Simulation summary

AuY [Cmcm] by r2SCAN => magnetic moment per atom 0.00 μB per atom
Cu2LiRh [Cmmm] by r2SCAN => magnetic moment per atom 0.00 μB per atom
PrNiGe2 [Cmcm] by r2SCAN (remark: 4f moments left out) => magnetic moment per atom 0.00 μB per atom; vs experiment: saturation moment per atom = 0.6375 μB (along b, 5 K, SQUID magnetometry at 5 T along the easy b axis)
FeNiO12V4 [C2] by r²SCAN+U (remark: the magnetic order is undecided) => magnetic moment per atom 0.33 μB per atom
Ni3Si4 [C2/m] by r2SCAN => magnetic moment per atom 0.00 μB per atom
Zr4C3N [R-3m] by OFR2 => magnetic moment per atom 0.00 μB per atom
Al2Fe3V [Cmmm] by r2SCAN (remark: the magnetic order is undecided) => magnetic moment per atom 0.00 μB per atom
W2TeS3 [Imm2] by r²SCAN+rVV10 => magnetic moment per atom 0.00 μB per atom